DFT results

## Hf3Bi (space group P6_3/mmc)
r²SCAN results
volume: 22 Å³/atom

## Sn3PbTe4 (space group Pm-3m)
PBE results
volume: 34 Å³/atom

## CuScNF (space group P3m1)
WC results
volume: 14 Å³/atom

## Al7N2P3As2 (space group Imm2), under uniaxial strain of +2% in the [001] direction
PBEsol results
volume: 18 Å³/atom

## HfMoCo2Si2 (space group Pmc21), +0.75% biaxial strain in the (001) plane
PET-MAD-S 1.6 (machine-learned potential) results
volume: 13 Å³/atom

## BaSnZr2O6 (space group Pmm2)
SevenNet-l3i5 (machine-learned potential) results
volume: 15 Å³/atom

## demicheleite-(Br) (BiSBr) (space group Pnma), ε_biax = +2% in the (010) plane
PET-MAD-S 1.6+D3(BJ) (machine-learned potential) results
volume: 28 Å³/atom
experimental value: unstrained BiSBr (Pnma): volume 26.00 Å³/atom (diffraction)

## bcc Rb
PET-OMat-S (machine-learned potential) results
volume: 90 Å³/atom
experimental value: volume 88.23 Å³/atom (77 K, diffraction)